## niggliite (SnPt), +2% strain applied along the [11$\bar{2}$0] axis
DFT-PBE results
cell volume per atom: 21.0 Å³/atom
measured: unstrained SnPt (P63/mmc): volume = 19.78 Å³/atom (diffraction)

## TiSiO4 in I-4
DFT-PBE results
cell volume per atom: 20.9 Å³/atom

## LaLuAl2O6 in I-42m
DFT-PBEsol results
cell volume per atom: 10.3 Å³/atom

## SbAlO$_3$ in R3m
MACE-MPA-0 (machine-learned potential) results
cell volume per atom: 12.1 Å³/atom

## SnSSe in Cc, -0.8% strain applied along the [010] axis
DFT (r2SCAN) results
cell volume per atom: 30.6 Å³/atom

## ZrHf$_3$O$_8$ in Amm2, -1% strain applied along the [001] axis
DFT-PBE results
cell volume per atom: 11.2 Å³/atom

## Cu6InSn in P4/mmm, +0.5% biaxial strain in the (001) plane
PET-OMAD-S (machine-learned potential) results
cell volume per atom: 13.8 Å³/atom

## fcc cobalt metal
PW91 results
cell volume per atom: 11.0 Å³/atom
measured: volume = 11.17 Å³/atom (diffraction)